[r2SCAN meta-GGA] rubidium copper thorium selenide (RbCuThSe3) (Cmcm): net magnetization = 0.0 μ_B/atom
[r2SCAN+rVV10] indium rhodium chloride (In6RhCl3) (R-3c): formation enthalpy = -0.6 eV atom⁻¹
[r2SCAN meta-GGA] potassium lanthanum selenide (KLaSe2) (P4/mmm), no spin: density ρ = 4.89 g/cm3, cohesive energy of the solid = 4.34 eV atom⁻¹
[r2SCAN+rVV10] barium indium telluride (BaIn4Te3) (I4/mcm): mean atomic volume = 33 Å3/atom
[DFT (PBE)] Zr5Si3C (P63/mcm): mean atomic volume = 17 Å3/atom
[r2SCAN+rVV10] AgHg2O2Cl (P6222): net magnetization = 0.0 μ_B/atom
[r2SCAN meta-GGA] Na2SiSe3 (C2/m): formation enthalpy = -1.0 eV atom⁻¹
[r2SCAN+U] KLa2FeO4 (P-3m1): max. atomic moment = 2.73 μ_B, saturation magnetisation μ_0M_s = 0.00 T, energy of the lowest non-ferromagnetic order relative to the ferromagnetic state = -14 meV per magnetic atom
[DFT (PBE)] HfIr2 intermetallic (Fd-3m): net magnetization = 0.0 μ_B/atom
[r2SCAN meta-GGA] TlIO3 (R3m): computed VBM–CBM gap = 3.1 eV
[r2SCAN+rVV10] Cs5SeI3 (P4/mmm): density ρ = 4.30 g/cm3, signed distance to the hull of all other phases (positive above) = 73 meV atom⁻¹, cohesive energy of the solid = 2.79 eV atom⁻¹
[r2SCAN meta-GGA] NdVO4 (I41/amd): mean atomic volume = 15 Å3/atom; vs experimental value: volume = 14.39 Å³/atom (diffraction)
[r2SCAN meta-GGA] L12 Ni3Ge: modulus of rigidity = 98.5 GPa, elastic modulus = 256 GPa
[r2SCAN meta-GGA] Ba2PbWO6 (P21/c): density ρ = 7.82 g/cm3, signed distance to the hull of all other phases (positive above) = 61 meV atom⁻¹, cohesive energy of the solid = 5.74 eV atom⁻¹
[r2SCAN meta-GGA] lutetium aluminum oxide (LuAl3O6) (R3): net magnetization = 0.0 μ_B/atom
[r2SCAN+U+rVV10] iron(I) chloride (F-43m): density ρ = 3.66 g/cm3, signed distance to the hull of all other phases (positive above) = 638 meV atom⁻¹
[PBEsol+DMFT at 1200 K] Ba2FeWO6 double perovskite (Fm-3m), double counting: following, kelvin: 1200: magnetic-ion share of the DMFT DOS at the gap edge where that share is smaller (0 if gapless or if a wide band sets the gap) = 8 %
[r2SCAN meta-GGA] NiGa3 intermetallic (P4/mmm): mean atomic volume = 15 Å3/atom
[the Bethe-Salpeter equation (on r2SCAN's bands)] lithium metaphosphate (I-42d), gap: HSE06: BSE binding energy of the lowest singlet exciton = 1.389 eV, splitting between the lowest singlet and the lowest bright exciton = 0.000 meV, total oscillator strength density of the lowest-lying bright exciton = 0.28 per nm³, polarization-maximized oscillator strength of the lowest bright excitonic transition = 0.4 per nm³, singlet–triplet exchange splitting of the lowest exciton = 333.1 meV
[r2SCAN meta-GGA] Tl2ThF6 (Pccm): net magnetization = 0.0 μ_B/atom
[r2SCAN+rVV10] LiLuBr2Cl2 (P2/c): formation enthalpy = -2.2 eV atom⁻¹
[r2SCAN+D4] S4O5F8 (P1): mean atomic volume = 15 Å3/atom
[r2SCAN+rVV10] strontium iodate (P-3c1): formation enthalpy = -1.1 eV atom⁻¹; vs experimental value: Sr(IO3)2 (P-1): formation enthalpy = -1019.2 kJ/mol (298 K)
[r2SCAN meta-GGA] cesium rubidium mercury fluoride (Cs2RbHgF5) (Amm2): mean atomic volume = 23 Å3/atom
[r2SCAN meta-GGA] URhPtGaSi (P4/nmm): density ρ = 11.84 g/cm3, signed distance to the hull of all other phases (positive above) = 106 meV atom⁻¹, cohesive energy of the solid = 5.65 eV atom⁻¹, D(E_F) = 0.60 per eV per atom
[DFT (PBE)] holmium osmium boride (HoOsB2) (Pnma): bulk modulus B = 211 GPa
[r2SCAN meta-GGA] tetragonal Mo2B (I4/mcm): mean atomic volume = 12 Å3/atom; vs experimental value: volume = 12.15 Å³/atom (diffraction)
[r2SCAN+rVV10] cesium nickel chromium chloride (CsNiCrCl6) (Cmc21): net magnetization = 0.0 μ_B/atom
[HSE06 hybrid DFT] lithium beryllium aluminum nitride (LiBe4AlN4) (P2/m): computed VBM–CBM gap = 5.6 eV
[r2SCAN meta-GGA] La2Ti2SiO9 (C2/m): net magnetization = 0.0 μ_B/atom
[r2SCAN meta-GGA] Tl2Ba2O5 (Ima2): computed VBM–CBM gap = 0.0 eV
[HSE06 hybrid DFT] copper beryllium sulfide (Cu2BeS2) (Ibam): mean atomic volume = 15 Å3/atom